DFT results

Formula & Space group & Case & Theory & Remark & Top optical phonon [cm-1] & experimental value \\
\hline
PdRuP & F-43m & - & BLYP & without LO-TO splitting & 279 & - \\
ordered KCaSb0.5As0.5 & P4mm & - & MACE-MPA-0+D3(BJ) (machine-learned potential) & without LO-TO splitting & 210 & - \\
Ca2Pt2Sn & Immm & - & r2SCAN & without LO-TO splitting & 204 & - \\
VTa5 & P4/mmm & ε_[110] = -3%, uniaxial & HSE06 & without LO-TO splitting & 225 & - \\
AlScCO & P6_3mc & ε_[1-100] = -1.6%, uniaxial & r2SCAN & without LO-TO splitting & 838 & - \\
In3Rh2 & P-3m1 & at p = 16 GPa & PBEsol & without LO-TO splitting & 247 & - \\
SnGa2Sr3Ge & Imm2 & - & r2SCAN & without LO-TO splitting & 252 & - \\
PtNi4Hf & F-43m & - & PBEsol & without LO-TO splitting & 395 & - \\
Cd3STe2 & Imm2 & under biaxial strain of -2% in the (001) plane & PET-OMAD-S+D3(BJ) (machine-learned potential) & without LO-TO splitting & 282 & - \\
AuAgBr2Cl2 & P-1 & -4.5% biaxial (001) strain at constant perpendicular cell length & rVV10 & without LO-TO splitting & 323 & - \\
Cu2CaGeTe4 & I-42m & -0.8% biaxial strain in the (100) plane & r2SCAN & without LO-TO splitting & 225 & - \\
SiBr3 (hexabromodisilane) & R-3 & at p = 4 GPa & SevenNet-l3i5+D3(BJ) (machine-learned potential) & without LO-TO splitting & 605 & - \\
ordered Ge0.5SiSn0.5PbC2 & P1 & - & r2SCAN & without LO-TO splitting & 733 & - \\
Zn3Cu2PtZr3 & P-62m & - & PET-OMat-S (machine-learned potential) & doubtful: it relaxed to a cell whose proportions differ from the given one's by over 8%; without LO-TO splitting & 219 & - \\
ordered Ga0.5Al0.5N & P4/mmm & at p = 12 GPa & PBEsol & without LO-TO splitting & 685 & - \\
Mg2BaAs2O8 & R-3 & at p = 4.5 GPa & PBEsol & without LO-TO splitting & 896 & - \\
rutile tin dioxide & - & under +3.6% shear between [001] and [110] & HISS & without LO-TO splitting & 815 & unstrained SnO2 (rutile (cassiterite), P42/mnm): highest zone-centre phonon 773 cm⁻¹ (Raman) \\
Zr2Cd3 & P4/nmm & - & PBEsol & without LO-TO splitting & 198 & - \\
γ-InSe & R3m & +2.4% biaxial strain in the (0001) plane, other dimensions held & rev-vdW-DF2 & without LO-TO splitting & 207 & unstrained InSe (γ (3R), R3m): highest zone-centre phonon 225 cm⁻¹ (single crystal, A1 nonpolar mode, Raman scattering) \\
NaKRbAs & P6_3mc & - & HSE06 & without LO-TO splitting & 155 & - \\
BaNa2Y & P4/mmm & on the lattice of BaCa2Y & PBEsol & without LO-TO splitting & 146 & - \\
Pd2SrSiSb & I4mm & - & rev-vdW-DF2 & without LO-TO splitting & 273 & - \\
Au2Al & Cmmm & - & r2SCAN & without LO-TO splitting & 258 & - \\
Cd4HgS3Te2 & R3m & +6.75% shear strain between [11-20] and [1-100] & Stillinger-Weber (force field) & without LO-TO splitting & 356 & - \\
Ta2V3Co & R-3m & - & PET-OMat-S (machine-learned potential) & without LO-TO splitting & 368 & - \\
AlTi2HfC4 & Pmmm & - & PET-OMAD-S (machine-learned potential) & without LO-TO splitting & 675 & - \\
Zn2AcPN4 & I-42m & - & PET-MAD-S 1.6+D3(BJ) (machine-learned potential) & without LO-TO splitting & 889 & - \\
ZnS (zinc sulphide) & P3m1 & under biaxial strain of +1% in the (10-10) plane & r2SCAN & without LO-TO splitting & 337 & unstrained ZnS (F-43m): highest zone-centre phonon 277.5 cm⁻¹ (16 K, Raman scattering) \\
MgLu2SiO6 & R-3 & - & r2SCAN & without LO-TO splitting & 782 & - \\
CrW5 & P4/mmm & - & PBEsol & without LO-TO splitting & 295 & - \\
CuMgKS2 & P2/c & at p = 4.5 GPa & PET-OMat-S+D3(BJ) (machine-learned potential) & without LO-TO splitting & 445 & - \\
Al2Se3 (aluminum selenide) & Imm2 & - & r2SCAN & without LO-TO splitting & 420 & - \\